Computed values

## Al₂InN₄Sc in P3m1, #156
DFT (PBEsol) results
frequency of the lowest Γ-point optical mode (negative values denote imaginary frequencies): 74.71 cm⁻¹
average ε_∞: 5.966
directionally averaged long-wavelength refractive index: 2.442

## ordered W₀.₅Mo₀.₅O₃ in Imma, #74, +2.4% axial strain in the [001] direction
DFT-LDA results
strain energy per atom: 3.552 meV atom⁻¹
σ (uniaxial, tension positive): 3.676 GPa

## TaS2, sheet, +2% biaxial strain in its plane
DFT (PBEsol) results
density of states within about 0.2 eV of the Fermi energy: 0.766 states/eV per atom
strain energy per atom: 12.12 meV atom⁻¹
average in-plane stress σ_2D (+ tensile, − compressive): 3.035 N/m

## CdMgSSe in Pmm2, #25
MACE-MPA-0 (machine-learned potential) results
formation energy from the elements: -0.98 eV per atom

## B2 IrZr
DFT (PBE) results
V/N: 18.0 Å3/atom
expt.: volume = 18.26 Å³/atom (diffraction)

## h-boron nitride, (0001) biaxial strain, ε_∥ = +1.5%, ε_⊥ = 0
rev-vdW-DF2 results
average nearest-neighbor distance: 1.471 Å
minimum first-shell coordination distance d_min of N: 1.471 Å
longest center-to-vertex distance in the N coordination polyhedron: 1.471 Å

## ordered GaP₀.₆Sb₀.₄ in R3m, #160
PET-OMat-S (machine-learned potential) results
formation energy from the elements: -0.23 eV per atom

## tetragonal zirconium dioxide
DFT (PBE) results
V/N: 11.4 Å3/atom
expt.: volume = 11.13 Å³/atom (diffraction)

## GeNi₂Pt₂Si₃ in Pm, #6, under 10 GPa
DFT (PBE) results
V/N: 13.6 Å3/atom

## CuGaI₄ in P2/m, #10
PBE+D3(BJ) results
formation energy from the elements: -0.54 eV per atom

## As₂Ga₃P in P3m1, #156
DFT (PBEsol) results
Θ_D (elastic): 362.2 K

## NiPtSi₂ in Pmn2₁, #31
LAK results
density of states within about 0.2 eV of the Fermi energy: 0.247 states/eV per atom

## manganese(II) sulfide in P6₃/mmc, #194, fixed MnSe cell
DFT (PBEsol) results
average nearest-neighbor distance: 2.606 Å
mean distance d_avg of the 6 nearest atoms from the S site: 2.607 Å

## MoS₄Zr in P-6m2, #187, +3% (0001) biaxial strain
AM05 results
remark: doubtful
density of states within about 0.2 eV of the Fermi energy: 0.198 states/eV per atom

## SiO2 in C2/c, +1.6% uniaxial strain along [001]
DFT (PBEsol) results
CBM effective mass: 0.55 m_0
expt.: SiO2 (amorphous): electron mass = 0.5 m_e (film, tunnelling effective mass, thermally grown thin oxide, Fowler-Nordheim tunnelling)

## ordered GeAs₀.₅P₀.₅, freestanding sheet, +3% in-plane biaxial strain
DFT (PBE) results
average nearest-neighbor distance: 2.440 Å
thickness d from the bottommost to the topmost atom: 4.921 Å
minimum first-shell coordination distance d_min of As: 2.493 Å
longest center-to-vertex distance in the As coordination polyhedron: 2.540 Å

## C₄MoZr₃ in C2/m, #12, +1.5% axial strain in the [001] direction
MACE-MPA-0 (machine-learned potential) results
strain energy per atom: 3.525 meV atom⁻¹
σ (uniaxial, tension positive): 6.099 GPa

## YScAl2O6 in P-3m1
DFT (PBEsol) results
V/N: 11.0 Å3/atom

## Nb2ZrO6 in Immm
SevenNet-0 (machine-learned potential) results
bulk modulus B: 204 GPa

## Cd₂SeTe₂Zn in P3m1, #156, -0.75% (0001) biaxial strain
DFT (PBEsol) results
relative change in the (0001) interplanar spacing: 0.597 %

## AgCl₆CrCs₂ in P-3m1, #164, +2% axial strain in the [11-20] direction
r2SCAN meta-GGA results
maximum local spin moment: 2.832 μB

## Co2PBr in P-6m2, -1% biaxial strain in the (0001) plane
DFT (PBEsol) results
V/N: 13.8 Å3/atom

## GaInN₄Y₂ in Cm, #8
r2SCAN meta-GGA results
hole effective mass m_h* harmonically averaged over directions: 0.600 m_0

## aluminium phosphate in I-4, #82, -0.75% (001) biaxial strain
r2SCAN meta-GGA results
remark: doubtful
hole effective mass m_h* harmonically averaged over directions: 4.800 m_0

## GeMgNP in P3m1, #156, -1% axial strain in the [11-20] direction
optB88-vdW results
CBM effective mass: 0.32 m_0

## C₃NV₂Zr₂ in R-3m, #166
DFT (PBEsol) results
density of states within about 0.2 eV of the Fermi energy: 0.523 states/eV per atom

## AuCdMgY in F-43m, #216
DFT (PBE) results
theoretical energy band gap: 0.00 eV

## ordered Sn₀.₂Si₀.₈C in P3m1, #156, -3% axial strain in the [1-100] direction
DFT (PBE) results
lattice parameter along the a axis: 3.132 Å
c-axis length: 13.19 Å
mass density: 4.234 g/cm3
average nearest-neighbor distance: 1.908 Å
minimum first-shell coordination distance d_min of C: 1.852 Å
longest center-to-vertex distance in the C coordination polyhedron: 2.055 Å

## CuGaO₄Si in Cc, #9, +0.5% (001) biaxial strain
r2SCAN meta-GGA results
longest center-to-vertex distance in the Si coordination polyhedron: 1.691 Å
relative change in the (001) interplanar spacing: -0.325 %

## Al₆As₃P₂Sb in Cm, #8
DFT (PBE) results
minimum first-shell coordination distance d_min of P: 2.401 Å
longest center-to-vertex distance in the P coordination polyhedron: 2.428 Å

## rutile HfO2 in P42/mnm
GW (G0W0@LDA) results
theoretical energy band gap: 5.88 eV
expt.: HfO2 (phase not stated): band gap = 5.68 eV (approximate value)

## As₂K₂S₆Sn in P-3, #147
PET-OMat-S (machine-learned potential) results
V/N: 26.8 Å3/atom
expt.: volume = 25.59 Å³/atom (293 K, diffraction)